CaSr3Ba2 [No. 38] by PET-OMAD-S (machine-learned potential) → transverse acoustic velocity vT in polycrystalline form 1.329 km/s, Debye temperature (elastic) 118.0 K
D019 Ti3Sn [P63/mmc], In substituting for Sn, 1 in 6 by vdW-DF2 → density of states within about 0.4 eV of the Fermi energy 1.403 states/eV per atom
CuPd7P2 [No. 139], (1 0 0) surface plane, 7.8 Å film by DFT-LDA (remark: doubtful: it includes the strain energy of another functional's geometry) → surface energy 1.70 J m⁻²
IrAcH6 [No. 166], zirconium dopant on an actinium site (Zr_Ac), 1 in 4 by PBEsol+SOC (remark: doubtful) → net spin magnetic moment per cell 0.406 μ_B, maximum local spin moment 0.288 μ_B, maximum absolute local orbital moment 0.007 μ_B
ZnK2Ge2O6 [No. 20], mercury dopant on a zinc site (Hg_Zn), 1 in 4 by HSE06 hybrid DFT → substitutional energy 3.04 eV
CoPt4 [I4/m] by PBEsol+SOC → density of states within about 0.2 eV of the Fermi energy 1.299 states/eV per atom, maximum local spin moment 1.914 μ_B, maximum absolute local orbital moment 0.036 μ_B
ordered Mg0.5Zn0.5Pd [No. 123], (1 1 0) surface plane, 8.3 Å film by DFT-LDA (remark: doubtful) → density of states within about 0.2 eV of the Fermi energy 0.344 states/eV per atom
Cu4Pt5 [No. 139] by EAM (force field) → atomic volume 13.1 A^3/atom
ThCr2Si2-type Ru2BaAs2, (1 0 1) surface plane, 3.9 Å film by r2SCAN meta-GGA → conduction band minimum below the vacuum level 4.13 eV
CuSrBaGe, (11-20)-cut slab, about 9 Å thick (on the ordered crystal's own axes) by optB88-vdW → density of states within about 0.2 eV of the Fermi energy 0.733 states/eV per atom
Rb2N3I [P4/mbm], (100) surface, 6.2 Å film by GGA-PBEsol → conduction band minimum below the vacuum level 1.47 eV
Ti2ScLiO6 [No. 26], neutral lithium vacancy (V_Li), 40-atom cell by r2SCAN meta-GGA → net spin magnetic moment per cell 1 μ_B, maximum local spin moment 0.427 μ_B
InSr2 [No. 139], neutral strontium vacancy (V_Sr), 27-atom cell by AM05 → density of states within about 0.4 eV of the Fermi energy 0.744 states/eV per atom
NiFe2Mn [No. 187] by GGA-PBEsol (remark: doubtful) → longitudinal acoustic velocity (polycrystalline average) 6.948 km/s, transverse acoustic velocity vT in polycrystalline form 3.918 km/s, Debye temperature (elastic) 599.4 K
InBiSb2Se6 [No. 8] by r2SCAN+D4 (remark: doubtful) → directionally averaged hole effective mass (harmonic mean) 0.603 m_0
tetragonal perovskite strontium hafnate, bromine dopant on an oxygen site (Br_O) (6-fold site), 1 in 18 by r2SCAN meta-GGA (remark: doubtful) → substitutional energy 7.32 eV
Al5Pd2Zr [No. 139], (1 0 0) surface plane, 10.2 Å film by optB88-vdW → WF 4.35 eV
A15 RhNb3, titanium dopant on a niobium site (Ti_Nb), 1 in 24 by HSE06 hybrid DFT → density of states within about 0.4 eV of the Fermi energy 0.526 states/eV per atom
GaIn3Te2Se2 [No. 6], neutral indium vacancy (V_In) (next to 1 Ga, 1 Se and 2 Te), 32-atom cell, from the pure elements by vdW-DF-C09 (remark: doubtful: it includes the strain energy of another functional's geometry) → defect formation enthalpy ΔHf 1.92 eV
TlBC4N4 (thallium tetracyanoborate) [No. 15], phosphorus dopant on a carbon site (P_C), 1 in 16 by optB88-vdW (remark: doubtful: it includes the strain energy of another functional's geometry) → substitutional energy 1.79 eV
NiRu2Lu3 [No. 123] by GGA-PBEsol → density of states within about 0.4 eV of the Fermi energy 0.583 states/eV per atom, shear modulus (VRH average) 58.67 GPa, Young's modulus E in the Hill approximation 152.6 GPa, elastic constant C11 229.7 GPa, elastic constant C12 79.44 GPa, elastic constant C13 77.96 GPa
Ru6TiSi5 [No. 65], (0 1 0) surface plane, 6.2 Å film by r2SCAN meta-GGA → WF 4.86 eV
ordered Sc0.5Al0.5N [No. 6], neutral nitrogen vacancy (V_N) (site 5 of 8), 32-atom cell, from the pure elements by r2SCAN meta-GGA → defect formation enthalpy ΔHf 5.75 eV
Al2Se3 (aluminium selenide), (110)-cut slab, about 7 Å thick, with Te for the outermost Se by HSE06 hybrid DFT → theoretical bandgap 2.63 eV
Al2TaTi3C2 [No. 156], boron dopant on a carbon site (B_C) (next to 6 Ti), 25% B by SG4 → density of states within about 0.4 eV of the Fermi energy 0.479 states/eV per atom
SnCdPbTe3 [No. 44], (0 1 0) surface plane, 12.6 Å film by HSE06 hybrid DFT → VBM depth below vacuum 4.42 eV
In8P5As3 [P3m1], neutral As vacancy (site 2 of 3), 48-atom cell, from the pure elements by GGA-PBEsol (remark: doubtful) → defect formation enthalpy ΔHf 2.15 eV
BaCrO4 (barium chromate) [No. 141], (1 1 0) surface plane, 11.1 Å film by HSE12 → theoretical bandgap 4.40 eV; vs measured: bulk BaCrO4 (Pnma): band gap 2.63 eV (powder, UV-visible diffuse reflectance)
Al5As3Se3 [No. 6], neutral selenium vacancy (V_Se) (2-fold site), 33-atom cell, from the pure elements by DFT-LDA (remark: doubtful: it includes the strain energy of another functional's geometry) → defect formation enthalpy ΔHf 2.44 eV
Ni6Pt3Pd [No. 6] by HSE06 hybrid DFT → net magnetization 0.78 μ_B/atom
ZnY3 [No. 123], neutral oxygen at an interstitial site (O_i), 32-atom cell by vdW-DF2 → density of states within about 0.4 eV of the Fermi energy 1.243 states/eV per atom
TiAg3Zn12 [P4/mmm], Cd substituting for Ag (site 1 of 2), 1 in 6 by r2SCAN meta-GGA → substitutional energy 0.54 eV